- InAl<sub>2</sub>PAs<sub>2</sub> [Cm, no. 8]: PBE0@PBE computed minimum direct energy gap 2.646 eV
- CsKClI [R3m], +3.38% shear strain between [1-100] and [0001]: DFT (r2SCAN) computed minimum direct energy gap 4.348 eV
- calcite LuBO<sub>3</sub>: HSEsol computed minimum direct energy gap 7.215 eV
- Mg4TiSnO8 [F-43m], on the lattice of Mg4SnSiO8: HSEsol computed minimum direct energy gap 4.955 eV
- AlBN<sub>2</sub> [P3m1, no. 156], (0001)-plane biaxial strain: +3%: HSE06@PBE computed minimum direct energy gap 5.986 eV
- Y<sub>2</sub>ScAsN<sub>4</sub> [Pmm2, no. 25]: HSEsol computed minimum direct energy gap 0.704 eV
- SnGeSi2O8 [Pmmm]: HSE06@PBE computed minimum direct energy gap 3.878 eV
- β-Si<sub>3</sub>N<sub>4</sub> [P6<sub>3</sub>/m, no. 176], P63 before optimization: B3LYP computed minimum direct energy gap 6.508 eV; vs measured: Si3N4 (c (cubic), Fd-3m): band gap 4.8 eV
- AgCl [Fm-3m], on the lattice of AgBr: revPBE computed minimum direct energy gap 2.751 eV; vs measured: unstrained AgCl (Fm-3m): smallest direct gap 5.1 eV (roughly, at an unstated temperature, from the absorption edge)
- ordered Ba<sub>0.5</sub>Sr<sub>0.5</sub>TiO<sub>3</sub> [R3m, no. 160]: GW (G₀W₀@PBE) computed minimum direct energy gap 3.541 eV; vs measured: Ba0.5Sr0.5TiO3 (alloy, Pm-3m): smallest direct gap 3.96 eV (film, optical transmittance)
- Rb<sub>2</sub>SnCl<sub>6</sub> [Fm-3m, no. 225], lattice parameters set to K<sub>2</sub>SnCl<sub>6</sub> values: DFT-LDA computed minimum direct energy gap 2.068 eV; vs measured: unstrained Rb2SnCl6 (Fm-3m): optical gap 4.42 eV (powder, diffuse reflectance)
- LaYO<sub>3</sub> [P-3m1, no. 164]: DFT (PBE) computed minimum direct energy gap 4.008 eV
- InNbO<sub>4</sub> [P-4m2, no. 115]: DFT (r2SCAN) computed minimum direct energy gap 2.749 eV
- Ga2BAs3 [P3m1], at 1.5 GPa: DFT (r2SCAN) computed minimum direct energy gap 0.371 eV
- In<sub>3</sub>Ga<sub>3</sub>WO<sub>12</sub> [R3, no. 146], +2% biaxial strain parallel to (0001), zero out-of-plane strain: r2SCAN+rVV10 computed minimum direct energy gap 2.694 eV
- ordered Mg<sub>0.375</sub>Zn<sub>0.625</sub>O [Pm, no. 6], (001)-plane biaxial strain: +2%: HSE06@PBE computed minimum direct energy gap 3.176 eV
- alpha-B<sub>6</sub>O: DFT (PBEsol) computed minimum direct energy gap 1.820 eV
- SnGeRhVS<sub>6</sub>, two-dimensional structure: DFT (PBE) computed minimum direct energy gap 0.450 eV
- ordered Ge<sub>0.5</sub>Si<sub>0.5</sub>O<sub>2</sub> [Imm2, no. 44], at 2.5 GPa: DFT (PBE) computed minimum direct energy gap 4.071 eV
- ordered In<sub>0.5</sub>Al<sub>0.5</sub>N [P3m1, no. 156]: HSE06@PBE computed minimum direct energy gap 2.075 eV; vs measured: In0.5Al0.5N (alloy, wurtzite, P63mc): optical gap 2.56 eV (film, sputtered on sapphire, degenerate n-type 10^20-10^21 cm-3, Burstein-Moss shifted)
- cubic KNbO<sub>3</sub>: LAK computed minimum direct energy gap 2.601 eV
- ordered W<sub>0.5</sub>Mo<sub>0.5</sub>S<sub>0.5</sub>Se<sub>1.5</sub> [Cm, no. 8], shear strain of +3.6% between the [010] and [100] directions: HSE06@PBE (remark: doubtful: the k-points may have missed a band edge, or a crossing of bands) computed minimum direct energy gap 1.784 eV
- SrAl<sub>2</sub>HfO<sub>6</sub> [Imm2, no. 44]: PBE0@PBE computed minimum direct energy gap 6.660 eV
- BaCl2 [P-62m]: DFT (PBEsol) computed minimum direct energy gap 4.392 eV